Computed values

Formula, Symmetry, Theory, Result, measured
CaSiN2, I-42d, r²SCAN+D3(BJ)-ATM, average volume per atom 11.9 Å³/atom, "CaSiN2 (Pbca): volume 12.11 Å³/atom (150 K, diffraction)"
Al₂Si₂P₃Br₃, P31m, r²SCAN+D3(BJ), a 6.511 Å; unit cell dimension c 7.295 Å; calculated density 2.745 g/cm^3; average distance from each atom to its closest neighbor 2.232 Å; average interlayer spacing 7.295 Å, -